TaMgCaN3 (P21/m), (0 0 1) slab, film 7.7 angstroms in thickness
functional: hybrid DFT (HSE06)
calculated bandgap energy: 2.56 eV

SnCo3Nb2, (10-10) film, roughly 9 angstroms thick, using the ordered phase's crystallographic axes
functional: BEEF-vdW
calculated bandgap energy: 0.00 eV

PdRh, (0001) film, ~9 Å slab cut parallel to {0001} of the hexagonal parent structure, with Li occupying the outermost Pd sites
functional: DFT-LDA
calculated bandgap energy: 0.00 eV

Cd2ZnBeSeTe3 (Cm)
functional: DFT (PBEsol)
calculated bandgap energy: 0.83 eV

Ru2Zr3Si4 (C2/m), (0 1 0) slab, film 8.0 angstroms in thickness
functional: DFT (r2SCAN)
calculated bandgap energy: 0.00 eV

Cs5CuSb2 (R-3m)
functional: DFT (r2SCAN)
calculated bandgap energy: 1.31 eV

double perovskite strontium yttrium tantalate, (0 1 0) slab, film 11.7 angstroms in thickness
functional: BEEF-vdW
calculated bandgap energy: 3.28 eV
experiment: bulk Sr2YTaO6 (P21/c): optical gap = 4.7 eV (at room temperature, from the onset of optical absorption)

ZnHg2O3 (Cmc21), (1 0 0) slab, film 15.8 angstroms in thickness
functional: HISS
calculated bandgap energy: 1.42 eV